[Boltzmann equation in r²SCAN] BaGe2As2 (space group P42mc), temperature: 300: isotropic average of the lattice thermal conductivity tensor at 300 K (Boltzmann transport, r2SCAN meta-GGA) = 1.48 W m⁻¹ K⁻¹, worst-direction phonon thermal conductivity k_ph at 300 K (Boltzmann transport, r2SCAN) = 1.46 W m⁻¹ K⁻¹, lattice thermal conductivity anisotropy ratio κ_max/κ_min at 300 K (BTE, r2SCAN) = 1.02, r2SCAN Boltzmann-equation mean phonon linewidth relative to frequency at 300 K = 1.58 %, wave-like tunneling fraction of the lattice thermal conductivity at 300 K from the Boltzmann transport equation with r2SCAN = 8.97 %
[Boltzmann equation in r²SCAN] B1 CaO, temperature: 300: isotropic average of the lattice thermal conductivity tensor at 300 K (Boltzmann transport, r2SCAN meta-GGA) = 28.24 W m⁻¹ K⁻¹, lattice thermal conductivity along the least conductive direction at 300 K (r2SCAN) = 28.2 W m⁻¹ K⁻¹, lattice thermal conductivity anisotropy ratio κ_max/κ_min at 300 K (BTE, r2SCAN) = 1.00, r2SCAN Boltzmann-equation mean phonon linewidth relative to frequency at 300 K = 1.50 %, wave-like tunneling fraction of the lattice thermal conductivity at 300 K from the Boltzmann transport equation with r2SCAN = 1.00 % [observed: thermal conductivity = 27 W/(m K) (300 K)]
[Boltzmann equation in r²SCAN+rVV10] ordered W0.5Mo0.5I2 (space group Cmc21, orthorhombic), temperature: 300: isotropic average of the lattice thermal conductivity tensor at 300 K (Boltzmann transport, r2SCAN meta-GGA) = 0.70 W m⁻¹ K⁻¹, worst-direction phonon thermal conductivity k_ph at 300 K (Boltzmann transport, r2SCAN) = 0.40 W m⁻¹ K⁻¹, lattice thermal conductivity anisotropy ratio κ_max/κ_min at 300 K (BTE, r2SCAN) = 2.25, r2SCAN Boltzmann-equation mean phonon linewidth relative to frequency at 300 K = 1.68 %, wave-like tunneling fraction of the lattice thermal conductivity at 300 K from the Boltzmann transport equation with r2SCAN = 6.96 %
[Boltzmann equation in r²SCAN+rVV10] chalcopyrite MgSnAs2, temperature: 300: isotropic average of the lattice thermal conductivity tensor at 300 K (Boltzmann transport, r2SCAN meta-GGA) = 13.00 W m⁻¹ K⁻¹, worst-direction phonon thermal conductivity k_ph at 300 K (Boltzmann transport, r2SCAN) = 12.82 W m⁻¹ K⁻¹, lattice thermal conductivity anisotropy ratio κ_max/κ_min at 300 K (BTE, r2SCAN) = 1.04, r2SCAN Boltzmann-equation mean phonon linewidth relative to frequency at 300 K = 0.76 %, wave-like tunneling fraction of the lattice thermal conductivity at 300 K from the Boltzmann transport equation with r2SCAN = 0.95 %
[Boltzmann equation in r²SCAN+rVV10] WSi2As2P2 (space group R3m, rhombohedral), temperature: 300: isotropic average of the lattice thermal conductivity tensor at 300 K (Boltzmann transport, r2SCAN meta-GGA) = 76.67 W m⁻¹ K⁻¹, worst-direction phonon thermal conductivity k_ph at 300 K (Boltzmann transport, r2SCAN) = 5.38 W m⁻¹ K⁻¹, ratio of the largest to the smallest principal lattice thermal conductivity at 300 K in r2SCAN with van der Waals interactions = 20.9, mean fractional phonon linewidth ⟨Γ/ω⟩ at T = 300 K from vdW-corrected r²SCAN = 0.2 %, wave-like tunneling fraction of the lattice thermal conductivity at 300 K from the Boltzmann transport equation with r2SCAN = 0.06 %
[Boltzmann equation in r²SCAN] PbBi2Si3O9(TeO3) (space group P213, cubic), temperature: 300: isotropic average of the lattice thermal conductivity tensor at 300 K (Boltzmann transport, r2SCAN meta-GGA) = 1.80 W m⁻¹ K⁻¹, worst-direction phonon thermal conductivity k_ph at 300 K (Boltzmann transport, r2SCAN) = 1.80 W m⁻¹ K⁻¹, lattice thermal conductivity anisotropy ratio κ_max/κ_min at 300 K (BTE, r2SCAN) = 1.00, mean relative phonon linewidth at 300 K (r2SCAN) = 2.8 %, wave-like tunneling fraction of the lattice thermal conductivity at 300 K from the Boltzmann transport equation with r2SCAN = 25.18 %
[Boltzmann equation in r²SCAN+rVV10] Cs4HfSe4 (space group P-43n), temperature: 300: isotropic average of the lattice thermal conductivity tensor at 300 K (Boltzmann transport, r2SCAN meta-GGA) = 0.32 W m⁻¹ K⁻¹, worst-direction phonon thermal conductivity k_ph at 300 K (Boltzmann transport, r2SCAN) = 0.32 W m⁻¹ K⁻¹, lattice thermal conductivity anisotropy ratio κ_max/κ_min at 300 K (BTE, r2SCAN) = 1.00, mean fractional phonon linewidth ⟨Γ/ω⟩ at T = 300 K from vdW-corrected r²SCAN = 6.8 %, off-diagonal share of the phonon thermal conductivity at 300 K (r2SCAN including dispersion interactions) = 52 %
[Boltzmann equation in r²SCAN] Bi2Ti2O7 (space group P21, monoclinic), temperature: 300: isotropic average of the lattice thermal conductivity tensor at 300 K (Boltzmann transport, r2SCAN meta-GGA) = 1.37 W m⁻¹ K⁻¹, worst-direction phonon thermal conductivity k_ph at 300 K (Boltzmann transport, r2SCAN) = 1.10 W m⁻¹ K⁻¹, lattice thermal conductivity anisotropy ratio κ_max/κ_min at 300 K (BTE, r2SCAN) = 1.68, mean relative phonon linewidth at 300 K (r2SCAN) = 5.9 %, wave-like tunneling fraction of the lattice thermal conductivity at 300 K calculated with r2SCAN = 63 %